MgCd$_5$S$_6$ [#157], +2% uniaxial strain along [0001] by r²SCAN → lattice constant a 7.124 Å, lattice constant c 6.860 Å, density 4.288 g/cm³, mean distance to the nearest neighbour 2.510 Å, shortest distance from Mg to its first shell of neighbours 2.453 Å, longest distance from Mg to its first shell of neighbours 2.463 Å
InGaAlSb3 [Imm2], -1% biaxial strain in the (100) plane by B3LYP → calculated smallest direct gap 1.228 eV
TiZr$_2$S$_4$Se$_2$, 2D sheet by SevenNet-0 (machine-learned potential) → energy of formation -1.37 eV per atom
PdNiGeSi [#31], +0.5% biaxial strain in the (100) plane by PBE → density of states within about 0.2 eV of the Fermi level 0.324 states/eV per atom, energy relative to the unstrained cell 0.223 meV/atom, mean in-plane stress, positive in tension 0.446 GPa
InSc$_3$O$_6$ [#8] by PBEsol → hole mass (harmonic mean over directions) 2.717 m_e
ordered LaCl$_{1.5}$I$_{1.5}$ [#38] by optB88-vdW → bulk modulus 27 GPa
ordered In$_{0.5}$Ga$_{0.5}$AlO$_3$ [#146], R3 order with 62% unlike pairs by LDA (remark: doubtful: it includes the strain energy of another functional's geometry) → energy relative to the R3 order with 25% unlike pairs 7.340 meV/atom
ordered InGa$_{0.5}$Al$_{0.5}$O$_3$ [#146] by PBE+D3 → volume 11.0 Å³ per atom
MoNb$_2$CN$_2$ [#187] by PBE → density of states within about 0.2 eV of the Fermi level 0.317 states/eV per atom
GeBi$_2$Sb$_2$Te$_7$ [#164], -1.5% uniaxial strain along [11-20] by HSE06@PBE (remark: doubtful: the step to a band edge, which was taken from another method's bands, may not hold here) → calculated band gap 0.40 eV
luzonite-type In$_{0.25}$Ga$_{0.75}$As, -2.4% biaxial strain in the (001) plane by r²SCAN (remark: doubtful: it includes the strain energy of another functional's geometry) → energy relative to the unstrained cell 11.49 meV/atom
bismuth telluroiodide, 2D sheet, -1% biaxial strain in its plane by MACE-MPA-0 (machine-learned potential) (remark: without LO-TO splitting) → top optical phonon 158 cm⁻¹
ordered Zn$_{0.8}$Cd$_{0.2}$S [#119] by SevenNet-0 (machine-learned potential) → energy of formation -0.77 eV per atom
In$_4$Ga$_2$N$_3$As$_3$ [#8] by LDA → density of states within about 0.4 eV of the Fermi level 0.127 states/eV per atom
SnGeSi14 [P-42m], -1.6% biaxial strain in the (001) plane by PET-OMat-S (machine-learned potential) → energy relative to the unstrained cell 5.252 meV/atom, mean in-plane stress, positive in tension -2.498 GPa
SnZr$_3$Ge$_4$ [#215] by PBE → volume 30.0 Å³ per atom
NbCo$_2$Al [#123] by LDA → density of states within about 0.2 eV of the Fermi level 0.752 states/eV per atom, mean Fermi velocity 3.747 10⁵ m/s
VCuCsN2 [No. 115], on the lattice of RbCuVN2 by PBEsol → calculated band gap 0.00 eV
Pb$_3$HfNb$_2$O$_9$ [#65], -1.2% biaxial strain in the (001) plane by PBE → volume 13.7 Å³ per atom
zirconium nitride bromide [#59] by CHGNet 0.3.0+D3(BJ) (machine-learned potential) → volume 21.5 Å³ per atom [measured: volume 21.37 Å³/atom (diffraction)]
Zr$_2$TaCo$_3$ [#8] by PBEsol → mean distance from the Zr site to its first shell of neighbours 2.865 Å
GeTiO$_3$ [#148] by PBEsol → static permittivity 27.9
InBSeF$_4$ [#216] by r²SCAN → volume 13.5 Å³ per atom
PbSb2O6 [P-31m], at 3 GPa by PBE → static permittivity 15.0
ordered Sn$_{0.125}$Si$_{0.875}$C [#8], +1.5% shear strain between [001] and [010] by GFN1-xTB (tight binding) → mean electron mass 0.59 electron masses
germanium monoxide [#129], at 0.5 GPa by rev-vdW-DF2 → volume 14.1 Å³ per atom
PtCoOSe [#160], +2.25% uniaxial strain along [1-100], other dimensions held by PBE (remark: doubtful) → density of states within about 0.2 eV of the Fermi level 0.444 states/eV per atom
Hf$_2$Ti$_2$VN$_5$ [#139], +1% biaxial strain in the (001) plane by MACE-MPA-0 (machine-learned potential) → volume 10.6 Å³ per atom
NaBe$_2$BO$_3$F$_2$ [#155] by r²SCAN (remark: doubtful: it relaxed to a cell whose proportions differ from the given one's by over 8%) → calculated band gap 6.97 eV
Al2Re [P-3m1] by PBEsol → lowest optical phonon at the zone centre (negative if imaginary) 109.3 cm⁻¹
GaAlO$_3$ [#221] by WC → density of states within about 0.2 eV of the Fermi level 0.438 states/eV per atom
palladium monotelluride [#166] by rev-vdW-DF2 → energy of formation -0.28 eV per atom [measured: PdTe (P63/mmc): formation enthalpy -9 kcal/mol (298 K)]